Simulation summary

DFT-HSE06 gives AgIn₃Sb₂Se₂ (P4̄m2) a theoretical smallest direct gap of 0.168 eV.
DFT-PBEsol gives the Ba-Ir-Ga compound BaIr₂Ga₅ (Immm) (shear strain of +1.5% between the [001] and [100] directions) a near-Fermi-level density of states (DOS, window half-width ≈ 0.2 eV) of 0.447 states/eV per atom, a strain energy per atom of 0.459 meV atom⁻¹ and a shear component of the stress tensor of 0.495 GPa.
HSE06+D3 gives C₂H₆N₄O₂ (P2₁/c) an a-axis lattice constant of 5.284 angstrom, a b-axis lattice constant of 3.847 angstrom, a length of lattice vector c of 12.14 angstrom, a ρ of 1.696 g cm⁻³, a mean nearest-neighbour distance of 1.085 angstrom and a β angle of the conventional unit cell of 110.4 deg. In the lab, it shows a = 3.622, b = 6.832, c = 9.129 Å (296 K, X-ray diffraction, on the paper's own axes).
DFT-PBEsol gives cadmium tin zinc selenide (CdSnZnSe₃) (P3m1) an a-axis lattice constant of 3.969 angstrom, a length of lattice vector c of 9.747 angstrom, a ρ of 6.661 g cm⁻³ and a mean nearest-neighbour distance of 2.770 angstrom.
HISS gives the Co-Ni-Ag-Al compound Co₂NiAgAl₄ (Pmm2) a theoretical band-gap energy of 0.00 eV.
r2SCAN+rVV10 predicts that hafnium lead selenide (Hf₅PbSe₈) (C2/m) has a near-Fermi-level density of states (DOS, window half-width ≈ 0.4 eV) of 0.426 states/eV per atom.
DFT-HSE06 predicts that BaMg₂Si₂O₇ (C2/c) has a theoretical band-gap energy of 6.47 eV.
rev-vdW-DF2 predicts that zirconium titanium vanadium sulfide (Zr₂TiVS₈) (P3̄m1) (under 2 GPa) has a magnetic moment of 0.08 μB per atom.
PBE0 gives CH₂ClI (Pna2₁) ((001) in-plane biaxial strain of +0.5%) a theoretical band-gap energy of 5.40 eV.
MACE-MPA-0 (machine-learned potential) predicts that Zr₃NiGe₂Si₂ (Pmm2) (remark: without LO-TO splitting) has a highest-frequency Γ mode without LO–TO splitting of 294 1/cm.
DFT-r2SCAN gives rubidium uranium bromide (Rb₂UBr₆) (Fm3̄m) a magnetic moment of 0.22 μB per atom.
HSE06+D3 gives C₃Cl₃N₃ (C2/c) (under 4 GPa) a CBM effective mass of 2.02 m₀.
PET-MAD-S 1.6 (machine-learned potential) gives rock-salt YAs (Fm-3m) a V/N of 24.6 Å^3/atom. As measured, it has a volume of 24.21 Å³/atom (diffraction).
DFT-HSE06 predicts that a 2D slab of GeSbGaTe₄ (remark: doubtful) has an electron affinity (EA) of 4.58 eV.
WC gives titanium zirconium oxide (Ti₂Zr₂O) (P4/mmm) a theoretical band-gap energy of 0.00 eV.
DFT-r2SCAN gives cobalt iron silicide (Co₂FeSi) (Fm3̄m) (under uniaxial strain of +3% in the [111] direction, other dimensions fixed) a magnetic moment of 1.50 μB per atom. When unstrained Co2FeSi (Fm-3m) is measured, the saturation moment per atom is 1.49 μB.
DFT (LDA) gives Ba₃GeO₅ (P4̄3m) (remark: doubtful) a harmonic mean of the directional hole effective masses of 0.963 m₀.
DFT-r2SCAN predicts that potassium gallium bromide (KGaBr₆) (P1) (-2% [001] uniaxial strain) (remark: doubtful) has a harmonic mean of the directional hole effective masses of 2.754 m₀.
DFT-HSE06 predicts that Sr4CdS5 (I4/m) has a V/N of 26.1 Å^3/atom.
DFT-r2SCAN gives TaMoSi2C4 (P3m1) (P3m1 order with 40% unlike pairs) a near-Fermi-level density of states (DOS, window half-width ≈ 0.4 eV) of 0.412 states/eV per atom and an energy relative to the P3m1 ordering with 20% unlike pairs of 103.0 meV atom⁻¹.
DFT (LDA) predicts that the Co-Cu-Al compound CoCuAl (I4mm) (+1.5% [100] uniaxial strain) has a theoretical band-gap energy of 0.00 eV.
DFT-HSE06 gives lithium silver tantalum selenide (LiAg₂TaSe₄) (I4̄) (-1.5% [100] uniaxial strain) a V/N of 26.3 Å^3/atom.
PBEsol+D3(BJ) gives AgCN (P6mm) (remark: doubtful: it relaxed to a cell whose proportions differ from the given one's by over 8%) a C44 of -0.63 GPa.
HISS+SOC predicts that ordered Ta₀.₅Nb₀.₅WCo₄ (P3m1) has a theoretical band-gap energy of 0.00 eV.
DFT (LDA) predicts that C₁₇H₁₅NO₄ (P1) (under 4.5 GPa) has a theoretical smallest direct gap of 2.159 eV.
r2SCAN+rVV10 predicts that C₁₄H₂₄N₂NiO₁₅P₄ (C2/c) (under 0.5 GPa) has an a-axis lattice constant of 18.57 angstrom, a b-axis lattice constant of 17.31 angstrom, a length of lattice vector c of 7.105 angstrom, a ρ of 1.986 g cm⁻³, a mean nearest-neighbour distance of 1.171 angstrom and a smallest first-neighbour distance of nitrogen of 1.331 angstrom.
PBE0-1/3 predicts that cesium tin bromide (CsSn₂Br₅) (I4/mcm) (+3% [110] uniaxial strain) has a theoretical band-gap energy of 4.36 eV. Experimentally, unstrained CsSn2Br5 (I4/mcm) has an optical gap of 3.3 eV (powder, diffuse reflectance).
DFT-PBEsol predicts that chromium vanadium molybdenum nitride (CrV₂MoN₄) (P3m1) (P3m1 chemical order, 9% hetero-pairs) has a V/N of 8.6 Å^3/atom.
DFT-HSE06 gives yttrium scandium zinc nitride (YSc₂ZnN) (P4/mmm) a V/N of 18.6 Å^3/atom.
DFT (LDA) predicts that the Co-Cu-In compound Co₂CuIn (P4/mmm) has a near-Fermi-level density of states (DOS, window half-width ≈ 0.2 eV) of 1.603 states/eV per atom, a spin polarization near EF of -80.28 % and a maximum local spin moment of 1.402 Bohr magnetons.
rev-vdW-DF2 gives the Y-Lu-Au compound YLu₂Au₃ (P4/mmm) a V/N of 21.9 Å^3/atom.
HISS gives C₆H₆N₄O₂ (P1̄) ((001) in-plane biaxial strain of +3%) (remark: doubtful) a harmonic mean of the directional hole effective masses of 4.579 m₀.